Calculated properties

GaInCu₂Se₄ (space group I-42m, #121)
functional: r2SCAN+rVV10
volume: 22.8 Å3/atom

W₃Zr₂HfN₆ (space group P3, #143)
functional: GGA-PBEsol
volume: 11.4 Å3/atom

TiNbCaSrO₆ (space group Pmmm, #47)
functional: GGA-PBE
volume: 12.6 Å3/atom

W₃MoO₁₂ (space group Im-3m, #229)
functional: r²SCAN
volume: 13.7 Å3/atom

Pt₃NiTi₄Si₄ (space group P-43m, #215)
functional: PET-OMat-S (machine-learned potential)
volume: 16.4 Å3/atom

Zr3C2 (space group R-3c)
functional: PET-OMAD-S (machine-learned potential)
volume: 15.1 Å3/atom

Al₂Ga₄SbPAs₄ (space group C2, #5)
functional: DFT-LDA
volume: 22.7 Å3/atom

WMo₃S₄Se₄ (space group R3m, #160)
functional: MACE-MPA-0+D3(BJ) (machine-learned potential)
volume: 18.7 Å3/atom

Sn₃Ba (space group P6₃/mmc, #194)
functional: MACE-MPA-0 (machine-learned potential)
volume: 32.4 Å3/atom
experiment: volume = 30.93 Å³/atom (120 K, diffraction)

Zr₃HfSr₂Ba₂O₁₂ (space group P-1, #2)
functional: r²SCAN
volume: 14.3 Å3/atom

B2 iron rhodium (space group Pm-3m, #221)
functional: GGA-PBEsol
volume: 13.0 Å3/atom
experiment: volume = 13.41 Å³/atom (diffraction)

Ti2TaMoC4 (space group Cm)
functional: r²SCAN
volume: 10.5 Å3/atom

VTaO₄ (space group Cmmm, #65)
functional: PET-OMat-S (machine-learned potential)
volume: 11.5 Å3/atom

cobalt aluminide (space group C2/m, #12)
functional: CHGNet 0.3.0 (machine-learned potential)
volume: 12.1 Å3/atom

Ti₃Zn₂O₈ (space group R-3m, #166)
functional: rigid-ion Morse (force field)
volume: 11.4 Å3/atom

full-Heusler SnNi₂V
functional: MACE-MPA-0 (machine-learned potential)
volume: 13.8 Å3/atom
experiment: volume = 13.74 Å³/atom (diffraction)

CdMg₂O₃ (space group P2₁/m, #11)
functional: r²SCAN
volume: 10.6 Å3/atom

Al₆AsP₂Sb₃ (space group P31m, #157)
functional: MACE-MPA-0 (machine-learned potential)
volume: 25.4 Å3/atom

Pt2Mo-type Ni₂Mo (space group Immm, #71)
functional: GGA-PBEsol
volume: 11.9 Å3/atom

Y₄SeSTe₄ (space group Imm2, #44)
functional: PET-OMat-S (machine-learned potential)
volume: 35.2 Å3/atom

AlIn₂Cu₃O₆ (space group C2/m, #12)
functional: MACE-MPA-0+D3(BJ) (machine-learned potential)
volume: 12.7 Å3/atom

NbMnP₂ (space group P-3m1, #164)
functional: PET-OMat-S (machine-learned potential)
volume: 14.7 Å3/atom

Na3Ag2Cl5 (space group Immm)
functional: r²SCAN
volume: 21.7 Å3/atom

HgCdSSe (space group P3m1, #156)
functional: GGA-PBEsol
volume: 26.9 Å3/atom

InBP₂ (space group R3m, #160)
functional: GGA-PBEsol
volume: 17.8 Å3/atom

lithium indium telluride (space group P3m1, #156)
functional: GGA-PBEsol
volume: 32.0 Å3/atom

Ag₃CuO₂ (space group R-3m, #166)
functional: r²SCAN
volume: 16.6 Å3/atom

2H delafossite copper indium oxide
functional: SevenNet-l3i5+D3(BJ) (machine-learned potential)
volume: 13.8 Å3/atom
experiment: CuInO2 (R-3m): volume = 13.60 Å³/atom (diffraction)

magnesium phosphide (space group Pn-3m, #224)
functional: r²SCAN
volume: 21.4 Å3/atom
experiment: volume = 20.75 Å³/atom (diffraction)

ZnCd3S4 (space group P-43m)
functional: PET-OMat-S+D3(BJ) (machine-learned potential)
volume: 23.6 Å3/atom

Al₄P₃Sb (space group Amm2, #38)
functional: GGA-PBE
volume: 23.0 Å3/atom

InAlSc₂N₄ (space group Cm, #8)
functional: GGA-PBEsol
volume: 10.8 Å3/atom